## NbWSe3Te in P3m1
DFT-PBE results
near-Fermi-level density of states (DOS, window half-width ≈ 0.2 eV): 0.682 states/eV per atom

## PZT 50/50 in Pmm2, (001)-plane biaxial strain: -2.25%
rev-vdW-DF2 results
remark: doubtful
mh* (harmonic average over directions): 0.510 m_0

## hafnium tetrachloride in P2/c
PBE+D3(BJ) results
remark: doubtful
mh* (harmonic average over directions): 1.753 m_0

## I-gold(I) bromide in I4_1/amd, (001)-plane biaxial strain: +1.5%
MACE-MPA-0+D3(BJ) (machine-learned potential) results
E(ε) − E(0): 0.861 meV/atom
mean in-plane stress σ∥ (positive = tensile): 0.317 GPa

## Mg2PTe2 in P6_3/mmc
PET-OMat-S (machine-learned potential) results
remark: doubtful: it includes the strain energy of another functional's geometry
formation enthalpy: -0.25 eV/atom

## CoNbMo2O10 in P4mm
DFT-PBE results
formation enthalpy: -1.88 eV/atom

## ZrNbF6 in Fm-3m, (001)-plane biaxial strain: -3%
DFT-PBE results
near-Fermi-level density of states (DOS, window half-width ≈ 0.2 eV): 0.952 states/eV per atom
E(ε) − E(0): 30.22 meV/atom
mean in-plane stress σ∥ (positive = tensile): -9.776 GPa

## L10 NiZn in P4/mmm, +1% uniaxial strain along [110]
optB88-vdW results
cell volume per atom: 12.1 Å³/atom
observed: unstrained NiZn (P4/mmm): volume 12.19 Å³/atom (diffraction)

## rock-salt niobium carbide
DFT-PBEsol results
density: 7.938 g/cm3
average nearest-neighbor distance ⟨dNN⟩: 2.222 Å
a: 4.444 Å
average distance from the Nb site to its 6 nearest neighbors: 2.222 Å
observed: density 7.6 g/cm³ (given as specific gravity), a = 4.469 Å (293 K)

## Sc3TlN in Pm-3m
DFT-PBE results
theoretical bandgap: 0.00 eV

## HgFI in P-4m2
PBE+D3(BJ) results
density: 7.176 g/cm3
average nearest-neighbor distance ⟨dNN⟩: 2.542 Å
a: 4.249 Å
lattice parameter c: 8.881 Å
average distance from the F site to its 2 nearest neighbors: 2.275 Å

## AgInSn in Amm2
DFT-r2SCAN results
mean Fermi velocity ⟨vF⟩: 11.58 10⁵ m/s

## In2GaAs3 in P3m1
PET-OMat-S (machine-learned potential) results
cell volume per atom: 27.7 Å³/atom

## MnPtPd2Ni4 in P4mm
PET-OMat-S (machine-learned potential) results
Voigt–Reuss–Hill shear modulus: 74.44 GPa
isotropic Young's modulus in the Voigt–Reuss–Hill (VRH) scheme: 194.1 GPa
stiffness matrix element C11: 232.2 GPa
stiffness matrix element C12: 137.3 GPa
stiffness matrix element C13: 133.1 GPa
stiffness matrix element C33: 215.5 GPa

## marcasite-type ruthenium diphosphide in Pnnm
DFT-r2SCAN results
longest Ru–X distance (X = first-shell neighbor): 2.372 Å

## Ga2Al2SiO8 in Cm, (001)-plane biaxial strain: -0.75%
DFT-PBEsol results
me*: 0.37 m_0